Computed values

Formula & Symmetry & System & Theory & Remark & Result & lab value \\
\hline
Ca2Pd3 & Immm & - & r2SCAN meta-GGA & - & heat of formation -0.69 eV atom⁻¹ & - \\
Sc$_{4}$SiTe$_{3}$ & P2/c & (010) slab & r2SCAN+rVV10 & - & specific surface energy 0.80 J/m² & - \\
Ga$_{2}$AlTe$_{3}$ & C2/m & - & HSE06+D3 & - & isotopically pure mean κ$_{L}$ at 300 K (HSE06, BTE) 4.80 W/m·K & - \\
MgHg$_{2}$Te$_{3}$ & Imm2 & temperature: 300 & Boltzmann equation in r2SCAN+rVV10 & - & mean phonon thermal conductivity κ$_{ph}$ at 300 K calculated using r2SCAN with van der Waals corrections 0.63 W/m·K; lattice thermal conductivity along the least conductive direction at 300 K (BTE, r2SCAN) 0.49 W/m·K; ratio of maximum to minimum directional lattice thermal conductivity at 300 K from the Boltzmann transport equation with the r2SCAN functional 1.51; mean fractional phonon linewidth at T = 300 K from r²SCAN Boltzmann transport calculations 7.30 %; proportion of κ$_{L}$ due to wave-like phonon tunnelling at 300 K (Boltzmann equation, r2SCAN) 14.00 % & - \\
Ga2GeTe & I-42d & - & r2SCAN meta-GGA & - & net magnetization 0.00 μ_B/atom & - \\
RaTa$_{8}$O$_{14}$ & Pbam & temperature: 600, bands: hse06, carriers: holes, doping: 19 & perturbation theory (r2SCAN) & - & high-frequency dielectric constant used as input to AMSET 8.7 & - \\
Mg$_{2}$Hg & Pnma & (013) slab & r2SCAN+rVV10 & - & work function 3.98 eV & - \\
bromine trifluoride & Cmc2$_{1}$ & - & HSE06+D3 & - & volume per atom 16.8 Å^3/atom & volume 16.07 Å³/atom (diffraction) \\
K2Ba2O3 & C2/m & - & r2SCAN meta-GGA & - & heat of formation -2.04 eV atom⁻¹ & - \\
TlCuF$_{6}$ & R-3 & temperature: 300 & HSE06 hybrid DFT & - & fraction of the scattering of heat-carrying phonons arising from four-phonon (4ph) processes in an HSE06 Boltzmann transport calculation at 300 K 15.9 %; Λ$_{50}$ at 300 K (phonon BTE, HSE06) 40.9 nm & - \\
La3GaTe2 & Fddd & - & r2SCAN meta-GGA & - & κ-weighted median phonon MFP (r2SCAN, BTE, 300 K) 38.2 nm; four-phonon scattering fraction for heat-carrying modes at 300 K from the Boltzmann transport equation with r2SCAN 10.8 % & - \\
Gd5S7 & C2/m & (31-1) surface & r2SCAN+rVV10 & - & work function 2.93 eV & - \\
Sr$_{2}$Ir & Fm-3m & - & r2SCAN meta-GGA & - & absolute reflectance anisotropy between polarizations at 555 nm 0 points & - \\
cobalt dioxide & C2/m & - & Boltzmann equation in r2SCAN+U & without scattering by spins & κ$_{lat}$ anisotropy ratio (max/min) at 300 K from BTE calculations using r2SCAN with a Hubbard U correction 4.48; κ$_{lat}$ along the lowest-conductivity axis (T = 300 K, BTE, r²SCAN+U) 26.13 W/m·K; directionally averaged κ$_{L}$ at 300 K (BTE, r2SCAN+U) 58.44 W/m·K & - \\
K$_{3}$LiIrO$_{4}$ & C2/c & (11-1) slab & r2SCAN meta-GGA & - & specific surface energy 0.40 J/m² & - \\
La$_{3}$MgN & Pm-3m & - & r2SCAN meta-GGA & - & r2SCAN pairing gap variation over the Fermi surface, with spin-orbit correction if any 37 %; London penetration depth λ$_{L}$ in the clean limit 61 nm; intrinsic coherence length ξ$_{0}$ (r²SCAN, SOC-corrected where applicable) 224 nm; electron–phonon coupling constant times mean square phonon energy (r2SCAN, including any spin–orbit correction) 133 meV²; logarithmic moment ω$_{log}$ of the Eliashberg spectral function at the r2SCAN level, after any spin-orbit correction 10.1 meV & - \\